## BaTiO3 in I4/m, -2% biaxial strain in the (001) plane
r2SCAN meta-GGA results
lattice constant a: 12.35 Å
lattice constant c: 3.903 Å
density: 5.205 g/cm³
mean distance to the nearest neighbour: 1.975 Å
shortest distance from O to its first shell of neighbours: 1.800 Å
longest distance from O to its first shell of neighbours: 2.005 Å
measured: unstrained BaTiO3 (P4mm): density 6.017 g/cm³ (theoretical (fully dense) density)

## As$_5$Ga$_6$P in Cm, -2.25% (001) biaxial strain
GFN1-xTB (tight binding) results
volume: 23.0 Å³/atom

## ordered TlBr$_{0.5}$I$_{0.5}$ in P4/mmm
DFT (PBE) results
computed smallest direct gap: 1.975 eV

## half-Heusler HfPtGe in F-43m
PET-MAD-S 1.6 (machine-learned potential) results
bulk modulus: 155 GPa

## Au$_8$O$_3$S in P-42m
r2SCAN+D3(BJ) results
computed smallest direct gap: 0.754 eV

## TaMoS4 in P-6m2, +2% biaxial strain in the (0001) plane, other dimensions held
PBE+D3(BJ) results
density of states within about 0.2 eV of the Fermi level: 0.399 states/eV per atom
energy relative to the unstrained cell: 11.17 meV/atom
mean in-plane stress, positive in tension: 5.055 GPa

## tungsten telluride, sheet
LAK results
mean in-plane Young's modulus of the sheet: 86.97 N/m

## LaSm in R-3m
DFT (PBE) results
density of states within about 0.2 eV of the Fermi level: 4.414 states/eV per atom
spin polarisation near the Fermi level: 64.89 %
largest spin moment on one atom: 5.632 μB

## WC-type niobium mononitride in P-6m2
DFT (PBE) results
density of states within about 0.2 eV of the Fermi level: 0.114 states/eV per atom
energy relative to the I41md structure: -29.10 meV/atom

## In8PAs7 in R3, +1.5% uniaxial strain along [1-100]
DFT (PBE) results
energy relative to the unstrained cell: 1.167 meV/atom
uniaxial stress, positive in tension: 0.969 GPa

## B$_2$N$_3$Sc in P-3m1, lattice fixed to that of AlB$_2$N$_3$
DFT-LDA results
remark: doubtful
density of states within about 0.4 eV of the Fermi level: 0.305 states/eV per atom

## wurtzite indium(III) arsenide in P6$_3$mc
GFN1-xTB (tight binding) results
volume: 28.1 Å³/atom
measured: InAs (F-43m): volume 27.79 Å³/atom (diffraction)